Formula  Space group  System  Functional  Remark  Result  lab value
silicon diphosphate  P2₁/c, no. 14  Ga_Si, 1 of 4 replaced  SevenNet-l3i5 (machine-learned potential)  -  substitution energy E_sub 3.48 eV  -
Sr4Ti3O10  I4/mmm  Y substituting for Sr (9-fold site), 12.5% Y  GGA-PBEsol  doubtful  theoretical largest spacing between adjacent energy levels near the Fermi level 2.058 eV  Sr4Ti3O10 (I4/mmm): band gap 3.39 eV (film, 49.3 nm, in the basal plane, ellipsometry and reflectivity)
ordered Sn₀.₄₃₇₅Ge₀.₃₇₅Si₀.₁₈₇₅  Pm, no. 6  Pb_Sn (site 1 of 7), 1 of 14 replaced  MACE-MPA-0 (machine-learned potential)  -  substitution energy E_sub 0.52 eV  -
URuB₄(010) surface  Cmmm, no. 65  thickness t = 14.0 Å  GGA-PBEsol  -  electron work function 3.20 eV  -
Ti₂MoSb(110) surface  P4/mmm, no. 123  thickness t = 12.0 Å  r²SCAN  -  surface energy γ 1.34 J/m2  -
PbSn₂Se₂Te(112̄0) surface  P3m1, no. 156  thickness t = 6.5 Å  HISS+SOC  doubtful: it includes the strain energy of another functional's geometry  surface energy γ 0.32 J/m2  -
NiPtAg4Cu10  Pm  -  SevenNet-l3i5 (machine-learned potential)  -  V/N 13.7 Å³ per atom  -
Hf2Zr2SnS10  C2/m  sheet, 1 layer  HSE06+D3(BJ)  -  CBM effective mass 0.44 m0  -
K4H3F  I4/mmm  (100) surface, 8.2 Å film  r²SCAN  -  surface energy γ 0.17 J/m2  -
PdNiAuIn2  P3m1  neutral Au-on-Ni antisite (next to 1 Au, 7 In and 3 Ni), 30-atom cell  PBEsol+DMFT  -  maximum dynamically screened moment of a d shell in the paramagnetic state 0.071 μB; largest equal-time local magnetic moment of any d shell 0.963 μB  -
MgY₂Te₄(110) surface  C2/m, no. 12  thickness t = 12.2 Å  r²SCAN  -  electron affinity 3.77 eV  -
Sr₄Cu₄Bi₃Sb  Imm2, no. 44  -  PET-OMat-S (machine-learned potential)  -  bulk elastic modulus 41 GPa  -